Computed values

L10-ordered FePd
functional: LDA
net magnetic moment: 1.55 μB per atom
measured: FePd (alloy, Fm-3m): saturation moment per atom = 1.685 μB (magnetic induction)